Computed values

Experiment gives MgS (F-43m) a = 5.62 Å (zincblende). At the BLYP level, MgS [F-43m] shows a lattice constant a of 5.746 Å. According to LDA, MoSi2-type OsAl2 has a volume of 13.5 Å³/atom. Measurements on MgO (Fm-3m) find a zone-centre LO phonon of 720 cm⁻¹ (B1 (rock-salt), approximate, IR reflectance). According to PBE, periclase (MgO) has a highest phonon at Γ with LO-TO splitting of 678 cm⁻¹ and a LO phonon at Γ of 678 cm⁻¹. Experiment gives PbF2 (Fm-3m) a longitudinal speed of sound of 3.431 km/s (fluorite, single crystal, 300 K, Hill average of single-crystal constants, ultrasonic pulse), a transverse speed of sound of 1.72 km/s (fluorite, polycrystal) and a Debye temperature of 218.8 K (fluorite, 298 K, from elastic constants, from room-temperature elastic constants, Hill average, resonance). According to AM05, cubic PbF2 [Fm-3m, #225] has a longitudinal speed of sound of 3.63 km/s, a transverse speed of sound of 1.74 km/s and a Debye temperature of 225 K. Experiment gives Cu2ZnGeS4 (I-4) a band gap of 2.25 eV (single crystal, spectroscopic ellipsometry at room temperature). At the HSE06 level, kesterite-type Cu2ZnGeS4 (r²SCAN-relaxed geometry) shows a calculated least direct gap of 1.91 eV. In experiments on Gd2O3 (Ia-3), the formation enthalpy is -1820 kJ/mol. At the r²SCANh level, bixbyite Gd2O3 shows a formation energy of -3.73 eV/atom. In experiments on NbF5 (C2/m), the formation enthalpy is -1813.8 kJ/mol, or -3.1331 eV/atom (298 K). According to PET-OMATPES (a learned potential that was trained on r²SCAN), at its own relaxed structure and not DFT's, monoclinic NbF5 [C2/m, #12] has a formation energy of -3.19 eV/atom. Measurements on NdVO4 (I41/amd) find a = 7.329, c = 6.436 Å (zircon). At the rev-vdW-DF2 level, tetragonal NdVO4 [I41/amd, #141] shows a lattice constant a of 7.367 Å and a lattice constant c of 6.445 Å. At the LAK level, Cr3Si-type Nb3Al shows a magnetic moment of 0.29 μB/atom. At the diffusion Monte Carlo level, cubic BaZrO3 [Pm-3m, #221] (r²SCAN-relaxed geometry) shows a cohesive energy of 6.89 eV per atom. As measured, CsMnBr3 (P63/mmc) has a volume of 32.76 Å³/atom (diffraction). At the AM05 level, hexagonal CsMnBr3 [P63/mmc, #194] shows a volume of 33.4 Å³/atom. Measurements on As2O3 (P21/c) find a = 4.546, b = 13.001 Å (X-ray diffraction, on the paper's own axes). According to PBE, claudetite (As2O3) has a lattice constant a of 4.670 Å, a lattice constant b of 14.366 Å, a lattice constant c of 7.124 Å and a cell angle β of 127.03 degrees. Experiment gives GaAsO4 (P3121) a C33 of 103.5 GPa (single crystal, Brillouin spectroscopy), a C44 of 30.7 GPa (single crystal, Brillouin spectroscopy) and a C66 of 19.12 GPa (single crystal, Brillouin spectroscopy). According to r2SCAN, α-quartz-type GaAsO4 [P3121] has an elastic constant C33 of 99.3 GPa, an elastic constant C44 of 28.5 GPa and an elastic constant C66 of 16.4 GPa. In experiments on KCoF3 (Pm-3m), the volume is 13.49 Å³/atom (diffraction). At the BEEF-vdW level, perovskite KCoF3 shows a volume of 14.5 Å³/atom. Measurements on Bi2MnTe4 (R-3m) find a volume of 31.69 Å³/atom (diffraction). At the r²SCANh level, rhombohedral Bi2MnTe4 [R-3m, #166] shows a volume of 33.1 Å³/atom. At the AM05 level, tetragonal GdRh2Si2 [I4/mmm, #139] shows a longitudinal speed of sound of 5.86 km/s, a transverse speed of sound of 3.38 km/s and a Debye temperature of 442 K.